{"compound": "CsCu₃S₂", "space_group": "No. 164", "system": "under uniaxial strain of -1.5% in the [11̄00] direction", "method": "PBE+D3+SOC", "hole mass (harmonic mean over directions) [m_e]": 0.724}
{"compound": "AgLiCl₂", "space_group": "No. 166", "method": "PBE", "remark": "doubtful: it includes the strain energy of another functional's geometry", "formation energy [eV/atom]": -1.12}
{"compound": "HfZrSi2O8", "space_group": "I-4m2", "method": "PBE", "remark": "doubtful", "hole mass (harmonic mean over directions) [m_e]": 2.371}
{"compound": "ordered GaP₀.₂₅Sb₀.₇₅", "space_group": "No. 25", "method": "r2SCAN", "density [g/cm³]": 5.294, "mean distance to the nearest neighbour [Å]": 2.514, "lattice constant a [Å]": 4.217, "lattice constant b [Å]": 8.443, "lattice constant c [Å]": 5.948, "mean distance from the Ga site to its 4 nearest neighbours [Å]": 2.585}
{"compound": "Cu₂FeSnS₄", "space_group": "No. 42", "method": "PET-OMat-S (machine-learned potential)", "volume [Å³/atom]": 20.0, "observed": "Cu2FeSnS4 (P-42m): volume 19.84 Å³/atom (diffraction)"}
{"compound": "ordered Al₀.₅Ga₀.₅P", "space_group": "No. 115", "method": "PBE", "density [g/cm³]": 3.157, "mean distance to the nearest neighbour [Å]": 2.382, "lattice constant a [Å]": 3.896, "lattice constant c [Å]": 5.499, "mean distance from the Al site to its 4 nearest neighbours [Å]": 2.380}
{"compound": "β-MoSi2", "space_group": "P6222", "method": "WC", "elastic constant C44 [GPa]": 144.0, "Poisson's ratio (Hill average)": 0.205, "longitudinal speed of sound in a polycrystal [km/s]": 8.182, "transverse speed of sound in a polycrystal [km/s]": 4.984, "elastic Debye temperature [K]": 690.1, "observed": "MoSi2 (I4/mmm): Poisson's ratio 0.15 (single crystal, ultrasonic pulse echo at room temperature), Debye temperature 684 K"}
{"compound": "NaAuC₂N₂", "space_group": "No. 148", "system": "-1% biaxial strain parallel to (0001)", "method": "r2SCAN", "energy relative to the unstrained cell [meV/atom]": 0.577, "mean in-plane stress, positive in tension [GPa]": -0.369}
{"compound": "HfZrSnSe₆", "space_group": "No. 156", "method": "HSE06@PBE", "calculated band gap [eV]": 0.96}
{"compound": "Heusler Ru₂MnSn", "method": "MACE-MPA-0 (machine-learned potential)", "remark": "not the ground state", "volume [Å³/atom]": 15.3}
{"compound": "CuZr", "space_group": "Cmcm", "method": "PBE", "volume [Å³/atom]": 17.7}
{"compound": "ordered ZnS₀.₅Se₀.₅", "space_group": "No. 156", "system": "under uniaxial strain of -1% in the [112̄0] direction", "method": "SevenNet-0 (machine-learned potential)", "lowest optical phonon at the zone centre (negative if imaginary) [cm⁻¹]": 67.18}
{"compound": "ordered Zr₁.₅Hf₁.₅N₄", "space_group": "No. 44", "method": "PBE", "volume [Å³/atom]": 13.6}
{"compound": "FeSe", "space_group": "No. 129", "method": "r²SCAN+rVV10", "remark": "doubtful", "density of states within about 0.2 eV of the Fermi level [states/eV per atom]": 0.665, "mean Fermi velocity [10⁵ m/s]": 2.707}
{"compound": "NiPS₃", "space_group": "No. 12", "system": "(001) plane strained biaxially by +3%, remaining dimensions unchanged", "method": "PBE+D3(BJ)", "calculated smallest direct gap [eV]": 0.781, "observed": "NiPS3 (C2/m): optical gap 1.8 eV (roughly, the onset of absorption above weak d–d peaks, between 10 and 400 K, by spectroscopic ellipsometry, on a single crystal)"}
{"compound": "cubic KSnI₃", "system": "at 8 gigapascals", "method": "PET-MAD-S 1.6 (machine-learned potential)", "remark": "without LO-TO splitting", "highest zone-center phonon [cm-1]": 179}